DFT results

Q: What does an optimally tuned hybrid with spin-orbit coupling give for minrecordite (CaZn(CO<sub>3</sub>)<sub>2</sub>)?
A: The calculated VBM–CBM gap is 8.0 eV.

Task: estimate the vdW-DF3-opt2 result for vacancy-ordered double perovskite Rb<sub>2</sub>SnBr<sub>6</sub>.
Answer: crystal density 4.31 g/cc and energy relative to competing phases -84 meV per atom

Task: estimate the DFT (r2SCAN) result for RbPdF3 in Pm-3m.
Answer: calculated minimum direct band gap 2.16 eV

Task: estimate the r²SCAN+rVV10 result for fcc LaH<sub>3</sub>.
Answer: crystal density 5.50 g/cc, energy relative to competing phases -32 meV per atom and E<sub>coh</sub> 3.51 eV per atom
In the lab, it shows a density of 5.28 g/cm³ (fcc).

Task: estimate the r²SCAN+rVV10 result for orthorhombic Na<sub>2</sub>Cd in Ibam.
Answer: calculated VBM–CBM gap 0.0 eV

Task: estimate the DFT (r2SCAN) result for hexagonal RbCd(CO<sub>3</sub>)F in P-6c2.
Answer: formation energy -1.9 eV per atom

Task: estimate the DFT (r2SCAN) result for cubic HoOsGa<sub>3</sub> in Pm-3m (remark: 4f levels left out).
Answer: calculated VBM–CBM gap 0.0 eV

Task: estimate the r²SCAN+rVV10 result for SrIBr in P-62m.
Answer: net magnetization 0.0 μB/atom

Task: estimate the r²SCAN+U+rVV10 result for monoclinic K<sub>2</sub>CuMnBr<sub>6</sub> in P2<sub>1</sub>/c.
Answer: formation energy -1.3 eV per atom

Q: What does DFT (r2SCAN) give for MnIrBeSi in F-43m?
A: The net magnetization is 1.0 μB/atom.

Task: estimate the DFT (r2SCAN) result for tetragonal Ra<sub>3</sub>Ba<sub>2</sub>Zr<sub>3</sub>O<sub>11</sub> in P4/mmm.
Answer: V/N 17 Å³/atom

Q: What does r²SCAN+U give for rutile VO<sub>2</sub>?
A: The V/N is 10 Å³/atom.
Experimentally, VO2 (P42/mnm) has a volume of 9.77 Å³/atom (diffraction).

Task: estimate the r²SCANh result for hexagonal BaHgO<sub>2</sub> in P6<sub>3</sub>/mmc.
Answer: calculated VBM–CBM gap 3.7 eV

Task: estimate the hybrid DFT (HSE06) result for CuFe2AuTe4 in I-42m.
Answer: calculated minimum direct band gap 1.26 eV

Q: What does DFT-PBE give for cubic Y<sub>2</sub>CrTe<sub>4</sub> in Fd-3m?
A: The formation energy is -0.9 eV per atom.

Q: What does DFT (r2SCAN) give for cubic Ac<sub>2</sub>AlSn in Fm-3m?
A: The V/N is 33 Å³/atom.

Q: What does r²SCAN+rVV10 fit to orders give for tetragonal CsMn<sub>4</sub>As<sub>3</sub> in P4/mmm (transition: Néel)?
A: The mean-field T_N from exchange constants fitted to magnetic orderings is 1084 K and the Weiss temperature θ from a fit to spin-configuration energies is -1983 K.

Task: estimate the DFT (r2SCAN) result for monoclinic FeCoSi<sub>2</sub> in P2<sub>1</sub>.
Answer: V/N 11 Å³/atom

Q: What does DFT-PBE give for rhombohedral VMo<sub>4</sub>B<sub>14</sub> in R-3m?
A: The formation energy is -0.4 eV per atom.

Q: What does DFT (r2SCAN) give for rhombohedral Y<sub>2</sub>NbBe<sub>4</sub>S in R-3m?
A: The crystal density is 4.48 g/cc, the energy relative to competing phases is -3 meV per atom, the E<sub>coh</sub> is 4.83 eV per atom and the total DOS at the Fermi energy is 0.32 per eV per atom.

Q: What does r²SCAN+rVV10 give for tetragonal Sr<sub>3</sub>SnSe<sub>4</sub> in P4/mmm?
A: The crystal density is 4.89 g/cc, the energy relative to competing phases is 23 meV per atom and the E<sub>coh</sub> is 4.40 eV per atom.

Task: estimate the DFT-PBE result for monoclinic CsTaO<sub>3</sub> in C2/m.
Answer: net magnetization 0.0 μB/atom

Task: estimate the DFT (r2SCAN) result for monoclinic KRu(PO<sub>4</sub>)<sub>2</sub> in C2/m.
Answer: maximum on-site magnetic moment 1.46 Bohr magnetons, net magnetization 0.00 T and E(lowest non-FM order) − E(FM) -63.7 meV per magnetic atom

Task: estimate the DFT-PBE result for CsCl-type MgRh in Pm-3m.
Answer: net magnetization 0.0 μB/atom

Task: estimate the r²SCAN+rVV10 result for tetragonal KBiTe<sub>2</sub> in I4/mcm.
Answer: net magnetization 0.0 μB/atom

Q: What does hybrid DFT (HSE06) give for lithium niobite (LiNbO<sub>2</sub>)?
A: The net magnetization is 0.0 μB/atom.

Q: What does hybrid DFT (HSE06) give for rhombohedral Cs<sub>3</sub>RbO<sub>2</sub> in R3m?
A: The calculated minimum direct band gap is 1.99 eV, the crystal density is 3.98 g/cc and the energy relative to competing phases is 4 meV per atom.

Q: What does DFT (r2SCAN) give for hexagonal IrSeBr in P6<sub>3</sub>mc?
A: The V/N is 24 Å³/atom.

Task: estimate the hybrid DFT (HSE06) result for tetragonal Li<sub>2</sub>CoSiO<sub>4</sub> in I-42m.
Answer: E<sub>g</sub> (HSE06) 4.59 eV

Q: What does r²SCAN+rVV10 give for TlLu2AuSe4 in R-3m?
A: The crystal density is 8.77 g/cc and the energy relative to competing phases is 140 meV per atom.

Q: What does r²SCAN+U+rVV10 give for hexagonal MnNbBr<sub>4</sub> in P6<sub>3</sub>mc?
A: The net magnetization is 0.0 μB/atom.

Task: estimate the DFT (r2SCAN) result for orthorhombic Pd<sub>2</sub>ZnP in Pmn2<sub>1</sub>.
Answer: net magnetization 0.0 μB/atom